First-principles data

Q: What does r²SCAN+SOC give for ordered PbGe$_{0.5}$Sn$_{0.5}$ (space group P3m1)?
A: The density of states within about 0.2 eV of the Fermi level is 0.164 states/eV per atom.

Q: What does DFT-PBEsol give for CaCo3SnGe (space group P-6m2)?
A: The formation energy is -0.20 eV per atom.

Task: estimate the r²SCAN+rVV10 result for Lu3 Ni4 Sb4 Y1 (space group P$\bar{4}$3m).
Answer: formation energy -0.98 eV per atom

Q: What does DFT-r2SCAN give for Ba1 Ga1 Pt1 (space group P$\bar{6}$m2)?
A: The resistivity at 300 K is 42.9 μΩ cm.

Task: estimate the AM05 result for Cs3 K1 Li2 P2 (space group Pm) (+2.25% shear strain between [001] and [010]).
Answer: calculated smallest direct gap 1.009 eV

Task: estimate the MACE-MPA-0 (machine-learned potential) result for Hf2 N1 Se1 (space group R3m).
Answer: formation energy -1.39 eV per atom

Q: What does DFT-r2SCAN give for C2 Ge3 Pb5 (space group R3m) (at 4 GPa)?
A: The lattice constant a is 4.079 Å, the lattice constant c is 51.73 Å, the density is 8.539 g/cm³, the mean distance to the nearest neighbour is 2.441 Å and the mean distance from the Pb site to its first shell of neighbours is 2.468 Å.

Q: What does PET-OMat-S (machine-learned potential) give for Be1 Li2 Sb2 Zn1 (space group P$\bar{4}$m2)?
A: The shear modulus (Hill average) is 23.71 GPa, the Young's modulus (Hill average) is 61.13 GPa, the elastic constant C11 is 83.74 GPa, the elastic constant C12 is 26.81 GPa, the elastic constant C13 is 33.98 GPa and the elastic constant C33 is 77.59 GPa.

Task: estimate the DFT-PBEsol result for Pd1 Sr1 Zn4 (space group P$\bar{6}$m2).
Answer: density of states within about 0.4 eV of the Fermi level 0.487 states/eV per atom, shear modulus (Hill average) 28.95 GPa, Young's modulus (Hill average) 77.15 GPa, highest zone-centre vibration of the computed cell 210.5 cm⁻¹, energy of mixing from SrZn5 and SrPd5 in the P6/mmm structure -118.1 meV/atom and Poisson's ratio (Hill average) 0.332

Task: estimate the DFT-PBEsol result for Ag1 Au2 Zn1 (space group Fm$\bar{3}$m) (at 16 GPa).
Answer: lowest optical phonon at the zone centre (negative if imaginary) 117.2 cm⁻¹

Task: estimate the DFT (LDA) result for In1 Sn1 Zr2 (space group P4/mmm).
Answer: calculated band gap 0.00 eV

Task: estimate the DFT-r2SCAN result for Ba1 Ca1 Nb1 O6 Sc1 (space group F$\bar{4}$3m).
Answer: density 5.087 g/cm³, mean distance to the nearest neighbour 2.171 Å, lattice constant a 8.128 Å, mean distance from Ba to its 12 nearest neighbours 2.874 Å and mean distance from Ca to its 12 nearest neighbours 2.874 Å

Q: What does DFT-PBEsol give for S4 Sc2 Ti1 (space group Cmmm) (on the lattice of Sc2HfS4)?
A: The net magnetic moment is 0.08 μB per atom.

Q: What does AM05 give for As1 In1 Pt5 (space group P4/mmm)?
A: The density of states within about 0.2 eV of the Fermi level is 0.165 states/eV per atom.

Q: What does DFT-PBEsol give for Au1 Mg4 Rh1 (space group P4/mmm)?
A: The density of states within about 0.2 eV of the Fermi level is 0.261 states/eV per atom, the shear modulus (Hill average) is 39.52 GPa, the Young's modulus (Hill average) is 99.52 GPa, the elastic constant C11 is 115.3 GPa, the elastic constant C12 is 70.74 GPa and the elastic constant C13 is 54.38 GPa.

Q: What does DFT-r2SCAN give for Ag1 Al1 Pd2 (space group P4/mmm)?
A: The resistivity times mean free path, ρλ (in the basal plane) is 11.88 10⁻¹⁶ Ω m² and the resistivity times mean free path, ρλ (along c) is 9.090 10⁻¹⁶ Ω m².

Task: estimate the rVV10 result for C3ClN (space group P21/m).
Answer: volume 17.1 Å³ per atom

Q: What does PET-OMat-S (machine-learned potential) give for B1 Pd2 (space group Pnnm) (-1% uniaxial strain along [001])?
A: The lowest optical phonon at the zone centre (negative if imaginary) is 72.86 cm⁻¹.

Task: estimate the OFR2 result for Al1 La6 Si1 Zn4 (space group I4/mmm) (remark: doubtful: it includes the strain energy of another functional's geometry).
Answer: formation energy -0.36 eV per atom

As measured, NbSe2 (P63/mmc) has a volume of 21.44 Å³/atom (diffraction).
Q: What does r²SCAN+rVV10 give for 2H-niobium diselenide?
A: The volume is 22.5 Å³ per atom.

Task: estimate the MS-PBEl result for Cd1 Cu2 Ge1 S2 Se2 (space group C2) (remark: doubtful: it includes the strain energy of another functional's geometry).
Answer: formation energy -0.30 eV per atom

Task: estimate the DFT-HSE06 result for ordered Zr$_{0.25}$Ti$_{0.75}$S$_2$ (space group R$\bar{3}$m).
Answer: calculated band gap 0.41 eV

Q: What does r²SCAN+SOC give for CuHf2As3 (space group P-4m2)?
A: The formation energy is -0.73 eV per atom.

In experiments on unstrained TiSe2 (1T, normal (undistorted) phase, P-3m1), the band gap is 0.08 eV (single crystal, ARPES).
Task: estimate the DFT (LDA) result for TiSe2 (space group P63mc) (+1.6% biaxial strain in the (0001) plane).
Answer: calculated band gap 0.00 eV

Task: estimate the DFT-HSE06 result for Al2 Cu1 Hf2 Ni3 (space group P$\bar{4}$m2).
Answer: density of states within about 0.2 eV of the Fermi level 0.441 states/eV per atom

Q: What does HISS+SOC give for ScZrNi2 (space group P4/mmm) (on the lattice of ScZrRu2)?
A: The density of states within about 0.2 eV of the Fermi level is 0.636 states/eV per atom and the mean Fermi velocity is 5.147 10⁵ m/s.

Task: estimate the DFT-r2SCAN result for F5 K1 Ti1 (space group Immm).
Answer: density 2.394 g/cm³, mean distance to the nearest neighbour 1.963 Å, lattice constant a 3.924 Å, lattice constant b 7.271 Å, lattice constant c 8.848 Å and mean distance from the Ti site to its 6 nearest neighbours 1.879 Å

Task: estimate the DFT-HSE06 result for Sr6Bi3IBr2 (space group C2/m) (+4.5% biaxial strain in the (001) plane).
Answer: longest distance from Sr to its first shell of neighbours 3.613 Å and strain normal to the (001) plane -4.815 %

Q: What does DFT-r2SCAN give for Na2KAt3 (space group P-3m1)?
A: The lowest optical phonon at the zone centre (negative if imaginary) is 32.56 cm⁻¹, the mean electronic relative permittivity is 3.425, the long-wavelength refractive index (mean over directions) is 1.851 and the birefringence (extraordinary less ordinary index) is -0.001.

Task: estimate the BEEF-vdW result for ordered HfS$_{0.25}$Se$_{1.75}$ (space group P3m1).
Answer: formation energy -1.37 eV per atom

Q: What does DFT-PBEsol give for Cl6 K1 Mg1 P1 (space group P312)?
A: The mean electron effective mass is 1.58 electron masses.

Task: estimate the HSE12s result for Ba2 Ca8 Cd1 Zn1 (space group I4/mmm).
Answer: calculated band gap 0.00 eV